DFT results

formula & symmetry & system & functional & remark & result & experiment \\
\hline
IrCu4Al7 & Cmm2 & at 16 GPa & PET-OMat-S (machine-learned potential) & - & volume 13.0 Å³/atom & - \\
Nb$_2$CN & P$\bar{3}$m1, No. 164 & (10$\bar{1}$0) biaxial strain, ε = -0.75% & r2SCAN & - & lattice constant c 16.31 Å; density 8.128 g/cm³; mean distance to the nearest neighbour 2.189 Å; shortest distance from C to its first shell of neighbours 2.161 Å; longest distance from C to its first shell of neighbours 2.240 Å; strain normal to the (10-10) plane 0.478 % & - \\
Sc$_5$HfN$_6$ (scandium hafnium nitride) & C2/m, No. 12 & [100] axis strained uniaxially by -1% & TM & - & density of states within about 0.4 eV of the Fermi level 0.123 states/eV per atom & - \\
Y2TaNbPb2 & P-4m2 & - & SCAN & - & volume 24.2 Å³/atom & - \\
Rh3Ni3Ru2Al8 & P4/mmm & - & r2SCAN+SOC & - & calculated band gap 0.00 eV & - \\
δ-tungsten carbide & - & +3% strain along [11$\bar{2}$0], no Poisson relaxation & SOGGA & - & density of states within about 0.2 eV of the Fermi level 0.150 states/eV per atom; mean Fermi velocity 5.194 10⁵ m/s; energy relative to the unstrained cell 19.46 meV/atom; uniaxial stress, positive in tension 19.99 GPa & - \\
ordered Cd$_{0.5}$Hg$_{0.25}$Zn$_{0.25}$S & Pm, No. 6 & (001) biaxial strain, ε = +1.5% & PBEsol & - & hole mass (harmonic mean over directions) 0.292 m_e; energy relative to the unstrained cell 2.691 meV/atom; mean in-plane stress, positive in tension 1.335 GPa & - \\
B-tantalum pentoxide & - & [100] axis strained uniaxially by -3% & GW (G0W0 from r2SCAN) & - & calculated smallest direct gap 5.099 eV & unstrained Ta2O5 (Amm2): band gap = 4.0 eV (powder, diffuse reflectance) \\
CdI2-type silicon disulfide & P$\bar{3}$m1, No. 164 & +4.5% shear deformation between [0001] and [11$\bar{2}$0] & rev-vdW-DF2 & - & energy relative to the unstrained cell 1.258 meV/atom; shear stress 0.487 GPa & - \\
CaC$_4$O$_4$ (calcium squarate) & I4$_1$/amd, No. 141 & - & TM & - & calculated smallest direct gap 4.117 eV & - \\
Al2GaPAs2 & Imm2 & - & rev-vdW-DF2 & doubtful & mean electron mass 0.21 m_e & - \\
TiFe$_5$ intermetallic & F$\bar{4}$3m, No. 216 & - & vdW-DF-cx & doubtful & net moment 1.74 μB/atom & - \\